First-principles data

We ran PBEsol on GaAl2BSb4 [Pmm2] and found that its elastic Debye temperature is 286.1 K.
When zinc-blende CdO is calculated with MACE-MPA-0 (machine-learned potential), the elastic Debye temperature is 221.2 K. In experiments on CdO (NaCl structure, Fm-3m), the Debye temperature is 255 K (diffraction, neutral-atom scattering factors, X-ray Debye-Waller factors).
When monoclinic W₂ZnCdO₈ [P2] is calculated with PBE, the elastic Debye temperature is 318.6 K.
When AlB2-type VB₂ is calculated with PBEsol, the elastic Debye temperature is 1157 K. In the lab, VB2 (P6/mmm) shows a Debye temperature of 693 K (calorimetric, low temperature, acoustic modes only convention, low-temperature heat capacity).
When tetragonal NbSF₂ [P4/mmm] is calculated with revPBE, the elastic Debye temperature is 443.6 K.
We ran PBEsol on ScGaAl2N4 [P3m1] and found that its elastic Debye temperature is 631.1 K.
When monoclinic Al₂InAsSb₂ [Cm] (on the lattice of GaAl2AsSb2) is calculated with PBEsol, the elastic Debye temperature is 263.4 K.
We ran PBEsol on cubic MnCsF₃ [Pm3̄m] (on the lattice of RbMnF3) and found that its elastic Debye temperature is 352.3 K.
When HgPbS2 [P4/mmm] is calculated with PBEsol, the elastic Debye temperature is 201.6 K.
When cubic VCo₂Si [Fm3̄m] is calculated with PBE, the elastic Debye temperature is 531.9 K.
We ran PBEsol on seifertite (SiO₂) and found that its elastic Debye temperature is 1195 K. Measurements on SiO2 (P3121) find a Debye temperature of 567 K (from elastic constants, from Voigt-Reuss-Hill speeds of measured elastic constants).
When tetragonal ordered PbS₀.₅Se₀.₅ [P4/mmm] is calculated with PET-OMat-S (machine-learned potential), the elastic Debye temperature is 194.9 K.
We ran PET-OMat-S+D3(BJ) (machine-learned potential) on GaAlSb2 [Cm] and found that its elastic Debye temperature is 264.4 K.
When orthorhombic ZnTh₂N₃ [Immm] is calculated with MACE-MPA-0 (machine-learned potential), the elastic Debye temperature is 354.8 K.
We ran PBEsol on tetragonal GaSc₂YN₄ [I4/mmm] and found that its elastic Debye temperature is 691.6 K.
When AlB2-type YB₂ is calculated with PBEsol, the elastic Debye temperature is 800.4 K.
When inverse Heusler Mn2CoSi [F-43m] is calculated with PBE, the elastic Debye temperature is 553.5 K.
We ran PET-OMat-S+D3(BJ) (machine-learned potential) on SnSi5N8 [Pm] and found that its elastic Debye temperature is 692.1 K.
When RuCoAl2 [P4/mmm] is calculated with PBEsol, the elastic Debye temperature is 578.6 K.
When InAlPSb [Pmm2] is calculated with PET-OMAD-S (machine-learned potential), the elastic Debye temperature is 264.0 K.
We ran LDA on tetragonal GaIn₂P₃ [I4̄m2] and found that its elastic Debye temperature is 334.7 K.
We ran PBE on YAlN2 [C2/m] and found that its elastic Debye temperature is 512.8 K.
We ran PBEsol on NaSr2AsI2 [P-6m2] and found that its elastic Debye temperature is 167.1 K.
When tetragonal ordered CdSe₀.₅Te₀.₅ [P4̄m2] is calculated with MACE-MPA-0 (machine-learned potential), the elastic Debye temperature is 159.6 K.
When Ga4P2AsSb [Pm] is calculated with PET-OMat-S+D3(BJ) (machine-learned potential), the elastic Debye temperature is 327.5 K.
When hexagonal TiWSi₂ [P6̄m2] is calculated with PBE, the elastic Debye temperature is 431.1 K.
When trigonal Mg₃HgS₃Se [P3m1] is calculated with PBE, the elastic Debye temperature is 245.9 K.
We ran r2SCAN+rVV10 on Ga5AlN6 [P3m1] and found that its elastic Debye temperature is 668.8 K.
When orthorhombic In₃PAsSb [Imm2] is calculated with PBEsol, the elastic Debye temperature is 231.3 K.
When NbTaMo2 [Fm-3m] is calculated with PBEsol, the elastic Debye temperature is 365.8 K.
We ran PBE on tetragonal BaMnAsBi [I4/mmm] and found that its elastic Debye temperature is 212.7 K.
We ran PBEsol on monoclinic Zn₄CdMgO₆ [P2/m] and found that its elastic Debye temperature is 474.4 K.